1. Ga3AlN4 [Pm]: HSE06 hybrid DFT ε∞ 4.86, index of refraction (n) 2.20, optical anisotropy Δn 0.032, reflectance R (hν < Eg) 0.141, high-frequency polarizability α∞ 12.0 Å³ per formula unit
2. Ca4NF5 [Immm]: HSE06 hybrid DFT ε∞ 2.65, index of refraction (n) 1.63, optical anisotropy Δn 0.093, reflectance R (hν < Eg) 0.057, high-frequency polarizability α∞ 12.6 Å³ per formula unit
3. BaO6 [C2/c]: DFT (PBEsol) (remark: has imaginary modes) ε∞ 6.37, index of refraction (n) 2.52, optical anisotropy Δn 0.729, reflectance R (hν < Eg) 0.187, high-frequency polarizability α∞ 19.0 Å³ per formula unit, highest polar LO phonon frequency 1253 cm⁻¹
4. Zn4B6O12Se [I-43m]: HSE06 hybrid DFT ε∞ 3.23, index of refraction (n) 1.80, optical anisotropy Δn 0.000, reflectance R (hν < Eg) 0.081, high-frequency polarizability α∞ 23.0 Å³ per formula unit
5. ZrHfO4 [I4_1/a]: HSE06 hybrid DFT ε∞ 4.52, index of refraction (n) 2.13, optical anisotropy Δn 0.099, reflectance R (hν < Eg) 0.130, high-frequency polarizability α∞ 8.66 Å³ per formula unit
6. MnSn2(BO3)2 [C2/m]: r²SCAN+U+rVV10 and HSE06 ε∞ 4.32, ε_ion 6.50, index of refraction (n) 2.08, optical anisotropy Δn 0.176, reflectance R (hν < Eg) 0.123, high-frequency polarizability α∞ 18.1 Å³ per formula unit
7. CaSi7N10 [Pc]: r2SCAN meta-GGA ε∞ 3.87, ε_ion 9.28, index of refraction (n) 1.97, optical anisotropy Δn 0.020, reflectance R (hν < Eg) 0.106, high-frequency polarizability α∞ 24.9 Å³ per formula unit
8. double perovskite OsCa3O6: HSE06 hybrid DFT ε∞ 4.76, index of refraction (n) 2.18, optical anisotropy Δn 0.165, reflectance R (hν < Eg) 0.138, high-frequency polarizability α∞ 16.9 Å³ per formula unit
9. Lu2Zr2O7 [C2/m]: r2SCAN meta-GGA ε∞ 3.60, ε_ion 7.37, index of refraction (n) 1.90, optical anisotropy Δn 0.055, reflectance R (hν < Eg) 0.096, high-frequency polarizability α∞ 19.2 Å³ per formula unit
10. K3CuC4N4 [R3c]: r2SCAN meta-GGA ε∞ 2.49, ε_ion 3.47, index of refraction (n) 1.58, optical anisotropy Δn 0.009, reflectance R (hν < Eg) 0.050, high-frequency polarizability α∞ 18.1 Å³ per formula unit [expt.: refractive index 1.5215 (at 589 nm, 298 K)]
11. MgZnSi2As4 [I-4]: r2SCAN meta-GGA ε∞ 9.90, ε_ion 1.95, index of refraction (n) 3.15, optical anisotropy Δn 0.039, reflectance R (hν < Eg) 0.268, high-frequency polarizability α∞ 32.1 Å³ per formula unit
12. Ga2AgAsSe2 [I-4m2]: r²SCAN and r²SCAN+rVV10 ε∞ 9.35, ε_ion 2.64, index of refraction (n) 3.06, optical anisotropy Δn 0.092, reflectance R (hν < Eg) 0.257, high-frequency polarizability α∞ 25.2 Å³ per formula unit
13. IrLa6O12 [R-3]: r²SCAN and HSE06 ε∞ 4.61, ε_ion 17.5, index of refraction (n) 2.15, optical anisotropy Δn 0.079, reflectance R (hν < Eg) 0.133, high-frequency polarizability α∞ 39.7 Å³ per formula unit
14. TaO5As [P4/n]: HSE06 hybrid DFT ε∞ 3.79, index of refraction (n) 1.95, optical anisotropy Δn 0.034, reflectance R (hν < Eg) 0.103, high-frequency polarizability α∞ 9.97 Å³ per formula unit
15. YAlO3 [Pnma]: r2SCAN meta-GGA ε∞ 3.84, ε_ion 12.9, index of refraction (n) 1.96, optical anisotropy Δn 0.032, reflectance R (hν < Eg) 0.105, high-frequency polarizability α∞ 5.91 Å³ per formula unit [expt.: electronic permittivity 3.7 (orthorhombic distorted perovskite (Pbnm), single crystal, along c, 300 K, spectroscopic ellipsometry), refractive index 1.938 (at 589 nm), size of the birefringence 0.017 (single crystal, at 589 nm)]
16. TaNiBiO6 [P4_2nm]: r²SCAN+U and HSE06 ε∞ 5.26, ε_ion 17.0, index of refraction (n) 2.29, optical anisotropy Δn 0.183, reflectance R (hν < Eg) 0.154, high-frequency polarizability α∞ 15.1 Å³ per formula unit